Simulation summary

Within DFT-LDA, the (11-20) surface of MgHgI2 (R-3m) (12.3 Å film) is found to have a theoretical bandgap energy of 1.5 eV.

Within DFT-LDA, 1T-PdS<sub>2</sub> is found to have a theoretical bandgap energy of 0.0 eV. Experiment gives PdS2 (Pbca) a band gap of 0.7 eV.

Within HSE06 hybrid DFT, YbPb (P4/mmm) is found to have a theoretical bandgap energy of 0.0 eV.

a (110)-oriented MgLaZnIn surface (F-43m, No. 216) (7.7 Å thick) was studied in HSEsol, where its theoretical bandgap energy equals 0.0 eV.

a (001)-oriented cubic RuSe<sub>2</sub> surface (12.0 Å thick) was studied in HSE06@PBE, where its theoretical bandgap energy equals 1.4 eV. Experimentally, bulk RuSe2 (pyrite, Pa-3) has an optical gap of 1.0 eV (polycrystal).

A sheet of HgTeCl (P-1, No. 2) (3-layer-thick film) was studied in HSE06+D3, where its theoretical bandgap energy equals 1.6 eV.

MgTi2Pt2 (P4/mbm) was studied in PBEsol+DMFT, where its theoretical bandgap energy equals 0.0 eV.

a (010)-oriented VCo<sub>5</sub> surface (Cmmm, No. 65) (10.5 Å thick) was studied in r2SCAN meta-GGA (remark: doubtful), where its theoretical bandgap energy equals 0.0 eV.

Within HSE06 hybrid DFT, a (11-20)-oriented PtNi<sub>2</sub>Si<sub>4</sub> surface (R-3m, No. 166) (3.7 Å thick) is found to have a theoretical bandgap energy of 0.0 eV.

Within SOGGA, Ca<sub>4</sub>Ag<sub>2</sub>AuBi (R-3m, No. 166) is found to have a theoretical bandgap energy of 0.0 eV.

Within PBEsol+DMFT, Sc<sub>2</sub>FeAg (P4/mmm, No. 123) is found to have a theoretical bandgap energy of 0.0 eV.

a (100)-oriented LuCuO<sub>3</sub> surface (Pnma, No. 62) (9.1 Å thick) was studied in HSE06 hybrid DFT, where its theoretical bandgap energy equals 1.8 eV.

Within HSE06 hybrid DFT, BaCuBiSe<sub>3</sub> (P2<sub>1</sub>/m, No. 11) is found to have a theoretical bandgap energy of 1.5 eV.

Within HSE06 hybrid DFT, the (100) surface of Sr4CaS5 (I4/mmm) (4.2 Å film) is found to have a theoretical bandgap energy of 3.6 eV.

Within r2SCAN meta-GGA, a (100)-oriented SrScSn surface (P4/nmm, No. 129) (7.2 Å thick) is found to have a theoretical bandgap energy of 0.0 eV.

Within r2SCAN meta-GGA, BaSrZn6In (P3m1) is found to have a theoretical bandgap energy of 0.0 eV.